Computed values

Task: estimate the PET-MAD-S 1.6 (machine-learned potential) result for ordered Ba0.5Sr0.5F2 in R-3m, #166.
Answer: G_Hill 30.80 GPa, Young's modulus (Voigt–Reuss–Hill average) 79.99 GPa, elastic stiffness c11 104.8 GPa, elastic stiffness c12 46.98 GPa, elastic stiffness c13 45.16 GPa and elastic stiffness c33 111.0 GPa

Q: What does PBEsol give for a neutral Ga-on-Mn antisite defect (Ga_Mn) in MnCoGa2 in I4/mmm, #139 (cell size N_atoms = 32)?
A: The D(E) averaged from about 0.4 eV below to about 0.4 eV above EF is 0.646 states/eV per atom, the DOS spin polarization near EF is -1.44 %, the total spin magnetic moment of the cell is 2.449 μ_B and the max. atomic spin moment ms is 2.501 μ_B.

Q: What does HSE06 give for N replacing S (N_S) (site 1 of 2) in SnSSe in P3m1, #156 (site fraction 1/8)?
A: The calculated HOMO-LUMO energy gap ΔEHL is 0.666 eV, the total spin magnetic moment of the cell is 1 μ_B and the max. atomic spin moment ms is 0.591 μ_B.

Q: What does HSE06@PBE give for the (010) surface of InAlP2 in Cm (6.0 Å film)?
A: The EA is 4.12 eV.

Q: What does PBEsol give for Hf2Mn in Fd-3m, #227?
A: The length of lattice vector a is 11.86 angstrom.

Task: estimate the WC result for rock-salt chromium mononitride in Fm-3m, #225 (remark: not the ground state; doubtful: it includes the strain energy of another functional's geometry).
Answer: heat of formation -0.71 eV atom⁻¹
As measured, it has a formation enthalpy of -117.15 kJ/mol (single crystal, 298.15 K, equilibrium nitrogen pressures).

Q: What does LDA give for the (11-20) surface of PdCoOSe in R3m (4.8 Å film)?
A: The work function φ is 5.17 eV.

Task: estimate the PBEsol result for the (110) surface of CuAl7 in Pmmm, #47 (film thickness 9.1 Å).
Answer: calculated electronic band gap 0.00 eV

Q: What does r²SCAN give for a neutral Si-site vacancy (V_Si) (next to 2 Ni, 2 Ru and 6 Si) in RuNi3Si8 in Cmmm, #65 (cell size N_atoms = 24)?
A: The D(E) averaged from about 0.4 eV below to about 0.4 eV above EF is 0.263 states/eV per atom.

Task: estimate the PBE+D3(BJ) result for a freestanding sheet of Ta2PdS6 in C2/m, #12 (1L).
Answer: heat of formation -0.85 eV atom⁻¹

Q: What does MS2 give for TaWMo2P4 in Amm2, #38 (remark: doubtful: it includes the strain energy of another functional's geometry)?
A: The heat of formation is -0.58 eV atom⁻¹.

Q: What does r²SCAN give for B20 ruthenium monosilicide?
A: The length of lattice vector a is 4.710 angstrom.
When it is measured, a = 4.703 Å (FeSi type).

Task: estimate the LDA result for the (010) surface of Pt3Se4Te2 in C2/m (7.7 Å film).
Answer: D(E) averaged from about 0.2 eV below to about 0.2 eV above EF 0.511 states/eV per atom

Q: What does PW91 give for F replacing O (F_O) (site 2 of 6) in Hf2ZrTiO8 in Pmm2, #25 (site fraction 1/16)?
A: The ΔE_sub is 0.61 eV.

Q: What does PBEsol give for MoPt2 in Immm, #71?
A: The length of lattice vector a is 2.745 angstrom, the b is 3.932 angstrom, the lattice constant c is 8.262 angstrom, the D_calc is 18.11 g/cm3, the average nearest-neighbor distance ⟨dNN⟩ is 2.715 angstrom and the shortest interatomic distance d_min is 2.700 angstrom.
In experiments on it, a = 2.748, b = 3.915, c = 8.238 Å (diffraction, on the paper's own axes).

Task: estimate the PBE+D3(BJ) result for a neutral Cs-site vacancy (V_Cs) in α-caesium chloride in Pm-3m, #221 (32-atom cell, Cs-rich growth conditions) (remark: doubtful: it includes the strain energy of another functional's geometry).
Answer: formation enthalpy 4.90 eV